Comparing methods with experiment: lattice constant a

V2CAs (P63/mmc). Calculations give 3.07 Å with DFT-PBEsol, 3.107 Å with DFT-PBE and 3.081 Å with PBE0. Measurements give 3.11 Å (MAX phase) and 3.113 Å (powder, X-ray diffraction).

cubic perovskite LiBaF3. Calculations give 3.992 Å with PBE0, 3.975 Å with DFT-r2SCAN and 3.888 Å with DFT (LDA). In the lab it is 3.996 Å (inverse cubic perovskite, X-ray powder diffraction).

Ac2O3 (P-3m1). Calculations give 4.064 Å with DFT-PBEsol, 4.077 Å with DFT-HSE06 and 4.095 Å with DFT-r2SCAN. Experiment gives 4.07 Å (hexagonal La2O3 type, X-ray diffraction), 4.08 Å (hexagonal) and 4.078 Å (hexagonal).

antiperovskite Ca3SnO. Calculations give 4.826 Å with DFT-r2SCAN, 4.779 Å with DFT-PBEsol and 4.832 Å with DFT-HSE06. In the lab it is 4.834 Å (antiperovskite).

UCoGa (P-62m). Calculations give 6.432 Å with DFT-PBEsol. In the lab it is 6.693 Å (295 K) and 6.691 Å (Fe2P type, 298 K).

CdAl2S4 (I-4). Calculations give 5.448 Å with DFT (LDA). Measurements give 5.564 Å (defect chalcopyrite, 298 K), 5.552 Å (CdGa2S4 type) and 5.553 Å (tetragonal).

GdNi4B (P6/mmm). Calculations give 5 Å with PBE+U. Experiment gives 5.012 Å (298 K) and 4.98 Å (298 K).

KErTe2 (R-3m). Calculations give 4.416 Å with DFT-PBEsol. Experiment gives 4.41 Å (diffraction).